Simulation summary

r2SCAN-L run on RuFeCoGa (F-43m) finished: density of states within about 0.2 eV of the Fermi level = 0.645 states/eV per atom, mean Fermi velocity = 2.558 10⁵ m/s, spin polarisation near the Fermi level = -12.34 %, largest spin moment on one atom = 2.838 μB
r²SCAN run on C1 Si1 Ti1 W1 (R3m), under biaxial strain of -2.4% in the (0001) plane finished: density of states within about 0.2 eV of the Fermi level = 0.771 states/eV per atom, mean Fermi velocity = 3.955 10⁵ m/s, energy relative to the unstrained cell = 9.496 meV/atom, mean in-plane stress, positive in tension = -4.592 GPa
OFR2 run on In1 Ru2 Ta1 (Fm-3m), sheared by +6.75% between the [110] and [001] axes (remark: doubtful: the average over energy may be far from the value at the Fermi level itself, and can even change the other way) finished: density of states within about 0.2 eV of the Fermi level = 0.119 states/eV per atom
HSEsol run on Ag1 Au2 In2 Pd1 (R3m) finished: density of states within about 0.2 eV of the Fermi level = 0.340 states/eV per atom
MN12-L run on S2 Ta1 (R-3m), sheared by +1.5% between the [11-20] and [0001] axes finished: density of states within about 0.2 eV of the Fermi level = 0.495 states/eV per atom, mean Fermi velocity = 5.357 10⁵ m/s
r²SCAN run on Ba5Mg (C2/m) finished: density of states within about 0.2 eV of the Fermi level = 1.458 states/eV per atom, shear modulus (Hill average) = 5.91 GPa, Young's modulus (Hill average) = 14.47 GPa, Poisson's ratio (Hill average) = 0.224, longitudinal speed of sound in a polycrystal = 2.212 km/s, transverse speed of sound in a polycrystal = 1.319 km/s
r²SCAN run on Hf4N3 (R-3m), +1.5% biaxial strain in the (0001) plane finished: density of states within about 0.2 eV of the Fermi level = 0.301 states/eV per atom, energy relative to the unstrained cell = 8.759 meV/atom, mean in-plane stress, positive in tension = 7.223 GPa
GGA-PBEsol run on Hf8 Pt1 (I4/mmm) finished: density of states within about 0.2 eV of the Fermi level = 1.361 states/eV per atom
PBEsol+SOC run on Gd1 H3 (P6_3/mmc), under biaxial strain of -2% in the (0001) plane finished: density of states within about 0.2 eV of the Fermi level = 0.040 states/eV per atom, largest spin moment on one atom = 6.754 μB, largest orbital moment on one atom, in size = 0.013 μB
GGA-PBEsol run on Al3 Cu3 Rh1 (R3m) finished: density of states within about 0.2 eV of the Fermi level = 0.395 states/eV per atom
r²SCAN run on IrMn3Ag2 (Pm) finished: density of states within about 0.2 eV of the Fermi level = 0.512 states/eV per atom, spin polarisation near the Fermi level = -26.91 %, largest spin moment on one atom = 4.232 μB
r2SCAN+SOC run on C2 Ge2 Ti1 W3 (P3m1) finished: density of states within about 0.2 eV of the Fermi level = 0.357 states/eV per atom
GGA-PBEsol run on Pd3 Y2 Zn1 (P4/mmm), cell parameters taken from MgY2Pd3 (remark: doubtful: the k-mesh, or the interpolation on it, may be too coarse) finished: density of states within about 0.2 eV of the Fermi level = 0.546 states/eV per atom
r²SCAN run on Mo1 Pt4 (I4/m), ε_biax = +2.4% in the (001) plane, all other strains zero finished: density of states within about 0.2 eV of the Fermi level = 0.931 states/eV per atom, energy relative to the unstrained cell = 31.37 meV/atom, mean in-plane stress, positive in tension = 12.87 GPa
r²SCAN run on NbRuCoGa (F-43m), on the lattice of NbRuCoAl finished: density of states within about 0.2 eV of the Fermi level = 0.384 states/eV per atom, mean Fermi velocity = 3.435 10⁵ m/s, spin polarisation near the Fermi level = 96.78 %, shear modulus (Hill average) = 77.95 GPa, Young's modulus (Hill average) = 208.9 GPa, elastic constant C11 = 277.7 GPa
GGA-PBEsol run on Co1 Ni1 Sc6 (Pmmm) finished: density of states within about 0.2 eV of the Fermi level = 1.476 states/eV per atom, spin polarisation near the Fermi level = 1.77 %, largest spin moment on one atom = 0.111 μB
LDA run on S6 Sn1 Ti1 V1 (R3) finished: density of states within about 0.2 eV of the Fermi level = 0.291 states/eV per atom
LDA run on D019 Fe3Ge (P6_3/mmc), uniaxial strain ∥ [0001]: +2.4%, transverse dimensions constant finished: density of states within about 0.2 eV of the Fermi level = 0.935 states/eV per atom, spin polarisation near the Fermi level = -21.17 %, largest spin moment on one atom = 2.025 μB; vs measured: unstrained Fe3Ge (hexagonal kagome, Mn3Sn type, P63/mmc): ordered moment 2 μB (for Fe)
WC run on Co7 Ti1 (P-6m2), under biaxial strain of +1.5% in the (0001) plane (remark: doubtful) finished: density of states within about 0.2 eV of the Fermi level = 1.079 states/eV per atom, spin polarisation near the Fermi level = -58.29 %, largest spin moment on one atom = 1.504 μB
GGA-PBEsol run on NiAs-type ZrTe finished: density of states within about 0.2 eV of the Fermi level = 0.352 states/eV per atom, energy relative to the I41md structure = 40.60 meV/atom
MGGAC run on Ba2Mg4InSn3 (P-4m2) finished: density of states within about 0.2 eV of the Fermi level = 0.316 states/eV per atom
HSE run on SnZn4Te5 (R-3m) finished: density of states within about 0.2 eV of the Fermi level = 0.098 states/eV per atom
LDA run on Bi2 Ga1 In2 P1 (I-4m2), sheared by +2.4% between the [001] and [110] axes finished: density of states within about 0.2 eV of the Fermi level = 0.067 states/eV per atom, energy relative to the unstrained cell = 1.515 meV/atom, shear stress = 0.681 GPa
TM run on NbPt3 (Pm-3m), on the lattice of NbIr3 finished: density of states within about 0.2 eV of the Fermi level = 1.270 states/eV per atom, mean Fermi velocity = 2.685 10⁵ m/s